Within HSE06+D3, SrIn₂As₂ (space group P6₃/mmc) is found to have a ΔE_f of -0.74 eV atom⁻¹.
Within AM05, K2EuGeSe5 (space group P21/c) is found to have a ΔE_f of -1.03 eV atom⁻¹.
Within r2SCAN+D4, NaCl-type YbSe is found to have a ΔE_f of -2.29 eV atom⁻¹. Experiment gives it a formation enthalpy of -443.9 kJ/mol (298 K, mean of second and third law, EuSe thermal functions used, Knudsen weight loss).
α-Bi2O3 (space group P21/c) was studied in r²SCAN, where its ΔE_f equals -1.28 eV atom⁻¹. Experimentally, it has a formation enthalpy of -577 kJ/mol, or -1.196 eV/atom (298 K).
BaSi₂O₅ (space group Pnma) was studied in PBE0, where its ΔE_f equals -3.06 eV atom⁻¹. Experimentally, it has a formation enthalpy of -609 kcal/mol, or -3.301 eV/atom (298 K).
Within r²SCAN, Na₂Ti₆O₁₃ (space group C2/m) is found to have a ΔE_f of -3.15 eV atom⁻¹. Experimentally, it has a formation enthalpy of -6320 kJ/mol (powder, 298.15 K, hydrofluoric acid solution calorimetry).
CsCl-type ScRh was studied in r2SCAN+D4, where its ΔE_f equals -1.07 eV atom⁻¹. Experimentally, ScRh (Pm-3m) has a formation enthalpy of -189 kJ/mol.
Bi2O2Se (space group I4/mmm) was studied in optB88-vdW, where its ΔE_f equals -1.10 eV atom⁻¹. In the lab, it shows a formation enthalpy of -438 kJ/mol (give or take 0.035, at 298 K, from decomposition pressures).
Within r²SCAN, WCl6 (space group R-3) is found to have a ΔE_f of -1.06 eV atom⁻¹. When WCl6 (R-3) is measured, the formation enthalpy is -602.5 kJ/mol (298 K).
NaBaP₃O₉ (space group P2₁2₁2₁) was studied in GGA-PBEsol, where its ΔE_f equals -2.50 eV atom⁻¹.
zircon-type LuPO₄ (space group I4₁/amd) was studied in B3LYP, where its ΔE_f equals -3.22 eV atom⁻¹. Experiment gives it a formation enthalpy of -1956 kJ/mol (powder, 298.15 K, oxide-melt solution calorimetry).
Bi₂MnTe₄ (space group R-3m) was studied in SCAN, where its ΔE_f equals -0.22 eV atom⁻¹.
ferberite (FeWO₄) was studied in HSE, where its ΔE_f equals -2.01 eV atom⁻¹. Measurements on FeWO4 (P2/c) find a formation enthalpy of -276 kcal/mol, or -1.99 eV/atom (298 K).
Within HSE, romarchite (SnO) is found to have a ΔE_f of -1.21 eV atom⁻¹. Measurements on it find a formation enthalpy of -280.7 kJ/mol (298 K).
Within revPBE+D3, Yb-211 (BaYb₂CuO₅) is found to have a ΔE_f of -2.37 eV atom⁻¹.
Ni2TiAl (space group Fm-3m) was studied in MS2, where its ΔE_f equals -0.60 eV atom⁻¹.